Computed values

1. Y2O2(O2) (C2/m): r2SCAN+rVV10 formation energy per atom -3.30 eV atom⁻¹
2. In4Se (I4/m): HSE06+D3 mass per unit volume 7.41 g/cm^3, formation energy with respect to competing phases 101 meV atom⁻¹
3. Y2Ge (yttrium germanide) (Pnma, #62), (001) slab: r2SCAN+rVV10 vacuum work function 3.31 eV
4. PbSb2Te4 (R-3m, #166): HSE06 theoretical minimum direct energy gap 0.48 eV
5. TiCrIr2B2 (titanium chromium iridium boride) (P-62m, #189), gap: HSE06: Meep, on r2SCAN reticle-induced offset in best focus between two pitches 8.5 nm, photomask dense-line image contrast 93.3 %
6. Zr5Sn2C3 (zirconium tin carbide) (R-3m, #166): r2SCAN mass per unit volume 7.09 g/cm^3, formation energy with respect to competing phases -2 meV atom⁻¹, cohesive energy of the solid 6.71 eV atom⁻¹, N(E_F) 0.27 per eV per atom
7. (NO2)TaF6 (010) surface (Cmmm, #65): r2SCAN+rVV10 E_surf 0.16 J m-2
8. Y3RuO7 (yttrium ruthenium oxide) (C2221, #20): r2SCAN average volume per atom 12.9 Å^3/atom
9. Fe(SCN)2 (C2/m, #12): HSE06 theoretical minimum direct energy gap 3.04 eV
10. NbSiO4 (Pmmn, #59): HSE06 average volume per atom 11.6 Å^3/atom
11. spinel MnGa2O4: HSE06 theoretical minimum direct energy gap 3.20 eV
12. BaAg2O2 (barium silver oxide) (I41/amd, #141): r2SCAN bulk modulus 67 GPa
13. SrRh2P2 (strontium rhodium phosphide) (I4/mmm, #139), (105) slab: PBEsol vacuum work function 3.35 eV
14. LiCaAs (Pnma): vdW-DF-cx average volume per atom 20.2 Å^3/atom
15. Rh-Cu compound Rh3Cu (I4/mmm, #139): r2SCAN average volume per atom 13.2 Å^3/atom
16. Ba3Ta2O7 (barium tantalum oxide) (I4/mmm, #139): r2SCAN MFP below which phonons contribute 50% of κ_lat at room temperature (r²SCAN, BTE) 35.9 nm, 4ph scattering rate Γ_4ph normalised by the total rate for heat-carrying modes at room temperature (BTE with r2SCAN force constants) 6.2 %
17. PbCu2O2 (lead copper oxide) (C2/c, #15): AMSET without the carriers' screening of phonons (r2SCAN's bands fitted to HSE06's, with spin-orbit coupling) electron mobility at 600 K (AMSET) 20 cm²/Vs, maximum n-type power factor at 600 K (AMSET) 3.8 μW/(cm K²), S (AMSET, n_e = 10¹⁹ cm⁻³, T = 600 K) -285 μV/K, peak dimensionless figure of merit for electron carriers at 600 K with an assumed phonon thermal conductivity κ_ph 0.19, AMSET electron mobility along the second-best axis at 600 K 20 cm²/Vs, polar optical phonon scattering rate of electrons in the pure crystal at 600 K 194.1 per ps
18. Pd5AlI2 (palladium aluminum iodide) (I4/mmm, #139): r2SCAN+rVV10 average volume per atom 20.3 Å^3/atom; vs measured: volume 20.07 Å³/atom (diffraction)
19. Sc2GeTe4 (C2/m): Slack's formula on r2SCAN's elastic constants κ_L (Slack, 300 K) 4.39 W/m-K
20. Sc2Ti2O7 (C2/m): r2SCANh average volume per atom 13.0 Å^3/atom
21. CdGaAsS (R3m, #160): r2SCAN+rVV10 average volume per atom 23.6 Å^3/atom
22. Sc6Te2Se (C2/m, #12): r2SCAN formation energy per atom -1.00 eV atom⁻¹
23. PdSeS (P212121): r2SCAN+rVV10 formation energy per atom -0.32 eV atom⁻¹
24. Sr4CaO5 (strontium calcium oxide) (C2/m, #12), (31-2) slab: r2SCAN E_surf 0.63 J m-2